Simulation summary

r²SCAN predicts that a neutral Pd-on-Sn antisite (6-fold site) in PdAu3In3Sn3 (space group P3m1) (30-atom cell) (remark: doubtful) has a near-Fermi-level density of states (DOS, window half-width ≈ 0.4 eV) of 0.362 states/eV per atom.
r2SCAN+D3(BJ) predicts that a V_Sn× center in Sn2TaZrSe8 (space group P2/m, no. 10) (simulation box of 36 atoms) (remark: doubtful: the cell, or its vacuum, may be too small for this result) has a near-Fermi-level density of states (DOS, window half-width ≈ 0.4 eV) of 0.197 states/eV per atom.
rVV10 predicts that vanadium(III) chloride (space group P-31m, no. 162) has a near-Fermi-level density of states (DOS, window half-width ≈ 0.4 eV) of 0.755 states/eV per atom, a spin polarization around the Fermi energy of 100 % and a maximum site-projected spin moment of 1.791 μB.
r²SCAN predicts that VMoO5 (space group P4/n) has a near-Fermi-level density of states (DOS, window half-width ≈ 0.4 eV) of 0.032 states/eV per atom, a spin polarization around the Fermi energy of 55.43 % and a maximum site-projected spin moment of 0.720 μB. As measured, VMoO5 (P4/n) has an ordered moment of 0.41 μB (for V, 2 K, neutron powder diffraction).
vdW-DF2 predicts that an Ir_Ru center in Co2RuHfB (space group P2/m, no. 10) (1/6 substitution) has a near-Fermi-level density of states (DOS, window half-width ≈ 0.4 eV) of 0.489 states/eV per atom, a spin polarization around the Fermi energy of -28.74 %, a cell spin magnetic moment of 4.553 μB and a maximum site-projected spin moment of 0.433 μB.
vdW-DF2 gives Al2AgMn (space group P4/mmm, no. 123) a near-Fermi-level density of states (DOS, window half-width ≈ 0.4 eV) of 0.492 states/eV per atom, a spin polarization around the Fermi energy of -19.19 % and a maximum site-projected spin moment of 2.124 μB.
r²SCAN predicts that In substituting for Pd (4-fold site) in ZrPd6Si4 (space group P-6m2) (1 in 18) has a near-Fermi-level density of states (DOS, window half-width ≈ 0.4 eV) of 0.354 states/eV per atom.
GGA-PBEsol predicts that a Ti_Zn× center in ZnTi4 (space group I4/mmm, no. 139) (simulation box of 25 atoms) has a near-Fermi-level density of states (DOS, window half-width ≈ 0.4 eV) of 1.323 states/eV per atom.
WC predicts that a V_Hf× center in HfSrB2C2 (space group P-3m1, no. 164) (simulation box of 24 atoms) has a near-Fermi-level density of states (DOS, window half-width ≈ 0.4 eV) of 0.194 states/eV per atom.
LAK predicts that NiCoB2 (space group C2/m, no. 12) has a near-Fermi-level density of states (DOS, window half-width ≈ 0.4 eV) of 0.409 states/eV per atom.
GGA-PBEsol predicts that an Ag_Te× center (next to 5 Ag and 1 Bi) in BiAg3Te4 (space group C2/m, no. 12) (simulation box of 24 atoms) has a near-Fermi-level density of states (DOS, window half-width ≈ 0.4 eV) of 0.428 states/eV per atom.
r²SCAN predicts that SnNi3 (space group I4/mmm, no. 139) has a near-Fermi-level density of states (DOS, window half-width ≈ 0.4 eV) of 0.917 states/eV per atom.
rMS-RPBEl predicts that TiVGe (space group Pnma) has a near-Fermi-level density of states (DOS, window half-width ≈ 0.4 eV) of 0.637 states/eV per atom.
r²SCAN predicts that a Va_V× center in VNbTi (space group P4/nmm, no. 129) (simulation box of 24 atoms) has a near-Fermi-level density of states (DOS, window half-width ≈ 0.4 eV) of 1.373 states/eV per atom.
HSE gives a V_Ag× center in Al7Ag2Y2Sr (space group C2/m, no. 12) (simulation box of 36 atoms) a near-Fermi-level density of states (DOS, window half-width ≈ 0.4 eV) of 0.358 states/eV per atom.
r²SCAN predicts that Pt substituting for Ni (site 3 of 5) in Mn2Fe3Ni7 (space group F222) (14.3% Pt) has a near-Fermi-level density of states (DOS, window half-width ≈ 0.4 eV) of 0.615 states/eV per atom, a spin polarization around the Fermi energy of -50.61 %, a cell spin magnetic moment of 20.87 μB and a maximum site-projected spin moment of 3.671 μB.
r²SCAN predicts that a Va_Ti× center (site 1 of 2) in CrVTi4N6 (space group C2/m, no. 12) (simulation box of 24 atoms) (remark: doubtful: the cells may be in different spin or electronic states, so their differences needn't come from the stated change) has a near-Fermi-level density of states (DOS, window half-width ≈ 0.4 eV) of 0.317 states/eV per atom, a spin polarization around the Fermi energy of -17.33 % and a cell spin magnetic moment of 2.241 μB.
r²SCAN gives a V_Ni× center (next to 4 Se and 2 Te) in a sheet of ordered NiTe0.5Se1.5 (simulation box of 36 atoms) a near-Fermi-level density of states (DOS, window half-width ≈ 0.4 eV) of 0.443 states/eV per atom.
HSE12 predicts that Pt2Y7Se2 (space group Imm2, no. 44) has a near-Fermi-level density of states (DOS, window half-width ≈ 0.4 eV) of 0.510 states/eV per atom.
r2SCAN+SOC gives a Ni_Au center (4-fold site) in Au7InGe2 (space group I4/mmm, no. 139) (14.3% Ni-doped) a near-Fermi-level density of states (DOS, window half-width ≈ 0.4 eV) of 0.401 states/eV per atom.
HSE gives CuSc3O (space group Cmcm, no. 63) a near-Fermi-level density of states (DOS, window half-width ≈ 0.4 eV) of 0.592 states/eV per atom.
r2SCAN+rVV10 predicts that a neutral Hf vacancy in HfZrNi4 (space group F-43m) (24-atom cell) has a near-Fermi-level density of states (DOS, window half-width ≈ 0.4 eV) of 0.785 states/eV per atom.
r²SCAN gives NiPtSr2O6 (space group R-3, no. 148) a near-Fermi-level density of states (DOS, window half-width ≈ 0.4 eV) of 0.494 states/eV per atom.
OFR2 gives LiNbO3-type ReLiO3 a near-Fermi-level density of states (DOS, window half-width ≈ 0.4 eV) of 0.465 states/eV per atom.